First-principles data

B19 TiPt (Pmma), +2% biaxial strain in the (001) plane by PBEsol => mean atomic volume 15.5 Å3/atom; vs experiment: unstrained TiPt (Pm-3m): volume 16.26 Å³/atom (diffraction)
Re3Ru5 (P-6m2) by PBEsol => compression modulus 366 GPa
Cu4AlGaS6 (Cm), -1.2% biaxial strain in the (001) plane by PET-OMAD-S (machine-learned potential) (remark: without LO-TO splitting) => maximum zone-center phonon frequency (no LO-TO splitting) 439 cm^-1
GeO (Pmn21) by r2SCAN+rVV10 (remark: without LO-TO splitting) => maximum zone-center phonon frequency (no LO-TO splitting) 619 cm^-1
Pb$_{4}$SSe$_{2}$Te (R3m, rhombohedral), (11$\bar{2}$0)-plane biaxial strain: +1.5% by r2SCAN => energy relative to the unstrained structure 2.918 meV atom⁻¹, mean in-plane stress (negative in compression) 0.938 GPa
Ga$_{3}$AlPAs$_{3}$ (Amm2, orthorhombic) by r2SCAN => formation energy per atom -0.51 eV atom⁻¹
InGa$_{3}$Te$_{3}$Se (P3m1, trigonal) by rVV10 => formation energy per atom -0.36 eV atom⁻¹
V$_{2}$Rh (Fd$\bar{3}$m, cubic) by HSE06 => formation energy per atom -0.27 eV atom⁻¹
MgPbSSe (P4/mmm) by PBEsol => G$_{H}$ 34.79 GPa, Young's modulus (Voigt–Reuss–Hill average) 87.60 GPa, elastic stiffness coefficient c$_{11}$ 102.2 GPa, elastic stiffness coefficient c$_{12}$ 56.82 GPa, elastic stiffness coefficient c$_{13}$ 19.37 GPa, elastic stiffness coefficient c$_{33}$ 149.7 GPa
Y$_{2}$Cu$_{3}$Ga (Cm, monoclinic) by r2SCAN => density of states within about 0.2 eV of the Fermi energy 0.599 states/eV per atom, Drude plasma energy ħω_p averaged over directions 3.480 eV, ρ × λ (directional average) 17.62 10⁻¹⁶ Ω m²
HfRuIrAl (F$\bar{4}$3m, cubic), fixed TiRuIrAl cell by PBEsol (remark: without LO-TO splitting) => maximum zone-center phonon frequency (no LO-TO splitting) 340 cm^-1
Ba$_{2}$Al$_{3}$GaO$_{8}$ (P1, triclinic) by PBEsol => mean atomic volume 14.9 Å3/atom
YAlF$_{6}$ (Fm$\bar{3}$m, cubic), (001)-plane biaxial strain: +1.5% by PET-OMat-S (machine-learned potential) => mean atomic volume 16.5 Å3/atom
AlAsO$_{4}$ (Cmcm, orthorhombic) by SevenNet-l3i5 (machine-learned potential) => G$_{H}$ 66.77 GPa, Young's modulus (Voigt–Reuss–Hill average) 162.5 GPa, ν$_{VRH}$ 0.217, polycrystalline longitudinal sound velocity 6.630 km s⁻¹, isotropic aggregate V$_{S}$ 3.985 km s⁻¹, Θ$_{D}$ (elastic) 591.5 K
Ta$_{3}$WN$_{4}$ (P$\bar{6}$m2, hexagonal) by PBEsol => formation energy per atom -1.06 eV atom⁻¹
Sc$_{4}$S$_{4}$TeSe (C2/m, monoclinic) by HISS+SOC => mean atomic volume 23.9 Å3/atom
Ti$_{2}$SnN (R$\bar{3}$m, rhombohedral) by PBEsol => compression modulus 145 GPa
ZrTiPt$_{2}$Si$_{2}$ (P$\bar{4}$m2, tetragonal), (100)-plane biaxial strain: -0.8% by r2SCAN => energy relative to the unstrained structure 2.202 meV atom⁻¹, mean in-plane stress (negative in compression) -2.493 GPa
Ga$_{4}$BAs$_{5}$ (R3m, rhombohedral), +0.5% [11$\bar{2}$0] uniaxial strain by MACE-MPA-0 (machine-learned potential) => mean atomic volume 21.8 Å3/atom
FeNi$_{4}$ (I4/m, tetragonal) by MEAM (force field) => G$_{H}$ 83.67 GPa, Young's modulus (Voigt–Reuss–Hill average) 217.5 GPa, ν$_{VRH}$ 0.300, polycrystalline longitudinal sound velocity 5.824 km s⁻¹, isotropic aggregate V$_{S}$ 3.115 km s⁻¹, Θ$_{D}$ (elastic) 463.1 K
BaLi4As2 (R-3m) by PBEsol => mean atomic volume 20.1 Å3/atom
Cs$_{2}$AuBr (R$\bar{3}$m, rhombohedral) by PBEsol => low-frequency dielectric constant 6.2
MgRh$_{2}$NiC (P4/mmm, tetragonal), ε$_{biax}$ = -2.4% in the (110) plane, all other strains zero by r2SCAN => density of states within about 0.2 eV of the Fermi energy 0.221 states/eV per atom, energy relative to the unstrained structure 22.32 meV atom⁻¹, mean in-plane stress (negative in compression) -12.85 GPa
LiHfNO (P$\bar{6}$m2, hexagonal) by LDA => compression modulus 190 GPa
Ti$_{6}$Nb$_{2}$Pd$_{3}$Pt (I4mm, tetragonal) by GAM => formation energy per atom -0.30 eV atom⁻¹
Ti$_{4}$GaGe (P4/mmm, tetragonal) by LDA => theoretical band-gap energy 0.00 eV
RbMgP$_{3}$O$_{6}$ (R3, rhombohedral) by PBEsol => compression modulus 32 GPa
Ir$_{2}$CdAl (P4/mmm, tetragonal) by PET-OMat-S (machine-learned potential) => G$_{H}$ 86.87 GPa, Young's modulus (Voigt–Reuss–Hill average) 224.9 GPa, elastic stiffness coefficient c$_{11}$ 299.2 GPa, elastic stiffness coefficient c$_{12}$ 118.6 GPa, elastic stiffness coefficient c$_{13}$ 140.3 GPa, elastic stiffness coefficient c$_{33}$ 247.4 GPa
In$_{4}$SnO$_{8}$ (C2/m, monoclinic), -1.6% [001] uniaxial strain by MACE-MPA-0 (machine-learned potential) => energy relative to the unstrained structure 1.399 meV atom⁻¹, uniaxial tensile stress (negative in compression) -1.838 GPa
MoNAs (Cmc2$_{1}$, orthorhombic) by PET-MAD-S 1.6 (machine-learned potential) => mean atomic volume 12.4 Å3/atom
Ca$_{2}$OPo (P4/nmm, tetragonal) by LDA => compression modulus 62 GPa
Sr$_{2}$YAgSe$_{4}$ (P2/m, monoclinic), P = 4 GPa by r2SCAN+D3(BJ) => mean electronic dielectric constant ε$_{∞}$ 6.266, zero-frequency electronic refractive index (directional average) 2.503